Benchmark for rhombohedral Se (R-3)

Lattice constant a: calculated: HSE06+D3 11.29 Å | experiment: 11.362 Å (rhombohedral Se6 (cyclohexaselenium), 293 K, X-ray diffraction); 11.36 Å (rhombohedral); 11.4 Å (rhombohedral, X-ray diffraction)
Volume: calculated: r²SCAN+D3(BJ) 27.29 Å³/atom; rev-vdW-DF2 25.94 Å³/atom; LDA 23.47 Å³/atom; HSE06+D3 29.64 Å³/atom; vdW-DF3-opt2 25.97 Å³/atom; rVV10 27.64 Å³/atom | experiment: 27.51 Å³/atom (diffraction)
Lattice constant c: calculated: HSE06+D3 4.833 Å | experiment: 4.43 Å (rhombohedral); 4.429 Å (rhombohedral Se6 (cyclohexaselenium), 293 K, X-ray diffraction); 4.47 Å (rhombohedral, X-ray diffraction)